Computed values

Eu4LiB3N6 (Im-3m)
functional: r²SCAN
real part of the dielectric function at 633 nm: 2.1
ε_2 at 633 nm: 2.9

Be15Cu2Hf2 (R-3m)
functional: r²SCAN
unscreened plasma frequency: 4.49 eV
root mean square (RMS) electron velocity on the Fermi surface: 6.29 ×10⁵ m/s
λ × ρ_0: 15.9 ×10⁻¹⁶ Ω m²
ω_p,min: 4.37 eV
maximum plasma frequency: 4.55 eV
ρλ product along the best axis: 15.5 ×10⁻¹⁶ Ω m²

NbFeNiAl (F-43m)
functional: r²SCAN
site-projected magnetic moment of Fe: 1.38 μB
site-projected magnetic moment of Ni: 0.71 μB

NpNa2Cs3S6 (C2/m)
functional: r2SCAN+rVV10 shifted to the HSE06 gap
RI at 589 nm (vibration direction 23° from a): 2.73
b-axis refractive index at 589 nm: 2.77
principal refractive index at 589 nm (axis inclined 39° to c): 2.83

RhSF (P2_1/c)
functional: r²SCAN
electric field gradient (EFG) V_zz at rhodium nuclei: -2.88 ×10²¹ V/m²
rhodium electric field gradient (EFG) asymmetry parameter: 0.92
electric field gradient (EFG) V_zz at sulfur nuclei: -12.1 ×10²¹ V/m²
sulfur electric field gradient (EFG) asymmetry parameter: 0.25
modulus of the sulfur nuclear quadrupole coupling e²Qq/h: 20.4 MHz
highest zero-field quadrupole resonance frequency of the S nuclei: 10.3 MHz

GaIr4La2Ge3 (P-4m2)
functional: r²SCAN
avg. Im ε_inter for λ from 800 to 2500 nm: 31

cubic Si3N4
functional: GW (G0W0@r2SCAN)
computed smallest valence-to-conduction band separation at the same k-point: 5.51 eV
spectral weight of the quasiparticle peak at the VBM: 0.82
quasi-particle pole strength at the conduction band bottom: 0.85
measured: band gap 4.8 eV (cubic spinel, powder, soft X-ray absorption and emission spectroscopy)

Co2Se3 (P-31c)
functional: r²SCAN
cell volume per atom: 17 Å³ per atom

ordered AgGaTe0.5S1.5 (C2)
functional: HSE
computed smallest valence-to-conduction band separation at the same k-point: 1.91 eV
computed band-gap energy (incl. SOC): 1.87 eV
computed E_g^dir (with SOC): 1.87 eV

Sn6Ir4Sr (I-42m)
functional: r²SCAN
avg. Im ε_inter for λ from 800 to 2500 nm: 8.5

RhRuNiCr (Pmmm)
functional: r²SCAN
number of electrons in occupied 4d states per Rh atom: 8.3
rhodium 4d band centre (filled states only, Fermi level at zero): -3.17 eV

Ni5Pt2 (C2/m)
functional: r²SCAN
shortest Ni–Ni bond length: 2.44 angstrom
d_NN(Ni–Pt): 2.53 angstrom

YbLi3Sb2 (P-3m1)
functional: r²SCAN
total DOS at the Fermi energy calculated with SOC: 0.90 per eV per atom

Dy2EuS4 (Pnma)
functional: r²SCAN
cell volume per atom: 24 Å³ per atom

Mo4BiAgO14 (I4)
functional: r2SCAN shifted to the HSE06 gap
index of refraction at 589 nm for light polarized perpendicular to the c-axis: 2.09
refractive index at 589 nm for light polarized along c: 2.12

Np3NiTl2O12 (C2/m)
functional: r²SCAN
density of states effective mass for electrons: 15 m0
electron effective density of states (Nc) at 300 K: 1.5e+21 cm^-3
energy offset of the next same-spin conduction band: 0.00 eV
exchange splitting between the conduction band minima of the two spin channels: 0.04 eV
hole DOS mass m_dh: 19 m0
valence band effective density of states N_v at 300 K: 2.1e+21 cm^-3